First-principles data

* ordered In0.5Al0.5Bi (Pmmm), +5.4% shear strain between [001] and [100]: DFT (PBE) density of states within about 0.2 eV of the Fermi level 0.459 states/eV per atom, mean Fermi velocity 9.459 10⁵ m/s, energy relative to the unstrained cell 3.990 meV/atom, shear stress 0.810 GPa
* Co3PtSi4 (Amm2): DFT (PBEsol) density of states within about 0.2 eV of the Fermi level 0.589 states/eV per atom, spin polarisation near the Fermi level -29.08 %, largest spin moment on one atom 0.427 μB
* CuAgIn5Sn (P4mm): DFT (r2SCAN) (remark: doubtful) density of states within about 0.2 eV of the Fermi level 0.338 states/eV per atom
* RhAl2 (Fm-3m): DFT (r2SCAN) density of states within about 0.2 eV of the Fermi level 0.455 states/eV per atom, mean Fermi velocity 8.436 10⁵ m/s
* AuCu I: DFT (PBEsol) density of states within about 0.2 eV of the Fermi level 0.293 states/eV per atom, Drude plasma energy (mean over directions) 8.841 eV, Drude plasma energy (in the basal plane) 8.979 eV, Drude plasma energy (along c) 8.559 eV, resistivity times mean free path, ρλ (mean over directions) 7.743 10⁻¹⁶ Ω m², resistivity times mean free path, ρλ (in the basal plane) 7.359 10⁻¹⁶ Ω m²
* AgIn (P3m1): DFT (PBEsol) density of states within about 0.2 eV of the Fermi level 0.322 states/eV per atom, mean Fermi velocity 10.23 10⁵ m/s
* iron monoboride (Pnma): MS2 density of states within about 0.2 eV of the Fermi level 0.543 states/eV per atom, spin polarisation near the Fermi level -61.80 %, largest spin moment on one atom 1.221 μB [experimental value: ordered moment 1.1 μB (for Fe, 4 K, magnetisation)]
* WTiSi2 (Pmc21): DFT (r2SCAN) density of states within about 0.2 eV of the Fermi level 0.659 states/eV per atom
* rhodium germanide (Pm-3m): PW91 density of states within about 0.2 eV of the Fermi level 1.197 states/eV per atom, mean Fermi velocity 3.341 10⁵ m/s
* palladium: DFT (PBE) density of states within about 0.2 eV of the Fermi level 2.238 states/eV per atom, mean Fermi velocity 2.773 10⁵ m/s, shear modulus (Hill average) 45.51 GPa, Young's modulus (Hill average) 125.4 GPa, elastic constant C11 205.5 GPa, elastic constant C12 154.7 GPa [experimental value: shear modulus 43 GPa (polycrystal), Young's modulus 124 GPa (in tension), C11 227.1 GPa (fcc, 298 K), C12 177.1 GPa (single crystal, 293 K, ultrasonic)]
* Cu3MgO4 (P-43m): DFT (PBE) density of states within about 0.2 eV of the Fermi level 0.800 states/eV per atom, largest spin moment on one atom 0.552 μB
* AlAuZn (F-43m), on the lattice of PtZnAl: DFT (PBEsol) density of states within about 0.2 eV of the Fermi level 0.325 states/eV per atom, mean Fermi velocity 12.28 10⁵ m/s
* ordered Ga2S1.5Te1.5 (C2/m), at 3 GPa: DFT-LDA density of states within about 0.2 eV of the Fermi level 0.249 states/eV per atom
* AgTi (P4/nmm), on the lattice of TiCu: DFT (PBEsol) density of states within about 0.2 eV of the Fermi level 0.479 states/eV per atom
* ordered Hf0.4Ti0.6N (R-3m), +2% biaxial strain in the (0001) plane: SCAN density of states within about 0.2 eV of the Fermi level 0.388 states/eV per atom
* BiCuS2 (P4/mmm): DFT (r2SCAN) density of states within about 0.2 eV of the Fermi level 0.304 states/eV per atom, mean Fermi velocity 3.102 10⁵ m/s
* NbMoCN (P3m1), +1.5% uniaxial strain along [0001]: DFT (PBEsol) density of states within about 0.2 eV of the Fermi level 0.364 states/eV per atom, mean Fermi velocity 3.316 10⁵ m/s, energy relative to the unstrained cell 3.803 meV/atom, uniaxial stress, positive in tension 8.330 GPa
* PbCdSTe (P4/mmm), at 2 GPa: rSCAN density of states within about 0.2 eV of the Fermi level 0.110 states/eV per atom
* sodium auride (Fd-3m), on the lattice of NaIn: DFT (PBE) density of states within about 0.2 eV of the Fermi level 0.358 states/eV per atom
* B4Co3FeY2 (C222), +2.4% uniaxial strain along [001]: DFT (PBEsol) density of states within about 0.2 eV of the Fermi level 0.400 states/eV per atom, energy relative to the unstrained cell 6.732 meV/atom, uniaxial stress, positive in tension 7.941 GPa
* Fe3Mn (C2/m), +2% biaxial strain in the (001) plane, other dimensions held: DFT (PBE) (remark: doubtful) density of states within about 0.2 eV of the Fermi level 1.336 states/eV per atom, mean Fermi velocity 2.367 10⁵ m/s, spin polarisation near the Fermi level 5.44 %, largest spin moment on one atom 2.157 μB, energy relative to the unstrained cell 8.472 meV/atom, mean in-plane stress, positive in tension 5.686 GPa
* ordered W0.8Mo0.2N (P-6m2): DFT (PBEsol) density of states within about 0.2 eV of the Fermi level 0.513 states/eV per atom
* thorium monosilicide (Pnma): optB88-vdW density of states within about 0.2 eV of the Fermi level 0.699 states/eV per atom
* α-MnTe (P63/mmc), on the lattice of CrTe: DFT-LDA density of states within about 0.2 eV of the Fermi level 0.866 states/eV per atom, mean Fermi velocity 3.195 10⁵ m/s, spin polarisation near the Fermi level -16.75 %, largest spin moment on one atom 3.648 μB [experimental value: unstrained MnTe (NiAs type, P63/mmc): ordered moment 5 μB (for Mn)]
* NiPt (R-3m), at 1.5 GPa: DFT (PBE) density of states within about 0.2 eV of the Fermi level 1.412 states/eV per atom, mean Fermi velocity 3.404 10⁵ m/s, spin polarisation near the Fermi level -63.24 %, largest spin moment on one atom 0.789 μB [experimental value: Ni0.5Pt0.5 (alloy, Fm-3m) at ambient pressure: ordered moment 0.28 μB (for Ni, magnetic diffuse neutron scattering)]
* SSeTi (R3m), on the lattice of MoSSe: PBE+D3(BJ) density of states within about 0.2 eV of the Fermi level 0.381 states/eV per atom, mean Fermi velocity 1.992 10⁵ m/s
* MoNTa (P4/nmm), -2.25% biaxial strain in the (110) plane, other dimensions held: DFT (r2SCAN) density of states within about 0.2 eV of the Fermi level 0.237 states/eV per atom, energy relative to the unstrained cell 33.20 meV/atom, mean in-plane stress, positive in tension -19.94 GPa
* B2C2HgLi (P-3m1), at 6 GPa: PBE+D3(BJ) density of states within about 0.2 eV of the Fermi level 0.239 states/eV per atom
* Li2Mg (Fd-3m): DFT (PBE) density of states within about 0.2 eV of the Fermi level 0.536 states/eV per atom
* CN4Ti4V (Immm): rSCAN density of states within about 0.2 eV of the Fermi level 0.460 states/eV per atom
* BiZn2 (I4_1/amd): DFT (PBEsol) density of states within about 0.2 eV of the Fermi level 0.434 states/eV per atom
* N3NbZr2 (I4/mmm), +0.5% uniaxial strain along [001]: WC density of states within about 0.2 eV of the Fermi level 0.403 states/eV per atom